We ran HSE06 on the indium gallium phosphide InGa₆P₇ (Imm2) ((001) plane strained biaxially by +0.8%) and found that its computed smallest valence-to-conduction band gap at the same k-point is 2.156 eV.
When Rb3TeF (Pm-3m) (+1% biaxial strain in the (001) plane) is calculated with DD-r2SCANH+SOC, the computed smallest valence-to-conduction band gap at the same k-point is 3.868 eV.
When TaNO (C2/m) is calculated with HSE06, the computed smallest valence-to-conduction band gap at the same k-point is 3.660 eV. In the lab, it shows a smallest direct gap of 2.59 eV (powder, optical).
We ran DD-RSH-CAM on CdI2-type SiS2 (P-3m1) and found that its computed smallest valence-to-conduction band gap at the same k-point is 3.070 eV.
We ran DSH on ScInN2 (R-3m) (at 5 GPa) and found that its computed smallest valence-to-conduction band gap at the same k-point is 3.833 eV.
When ordered Ge₀.₈₇₅Si₀.₁₂₅ (Cm) (+6.75% shear, axes [100] and [010]) is calculated with HISS+SOC, the computed smallest valence-to-conduction band gap at the same k-point is 0.927 eV, the energy relative to the unstrained structure is 16.87 meV/atom and the shear stress τ is 3.624 GPa.
When lutetium tantalate (I4₁/a) (constrained to the LuVO₄ lattice) is calculated with HSE06, the computed smallest valence-to-conduction band gap at the same k-point is 6.274 eV.
We ran DD-r2SCANH on BeCd₂S₂Se (Imm2) and found that its computed smallest valence-to-conduction band gap at the same k-point is 2.787 eV.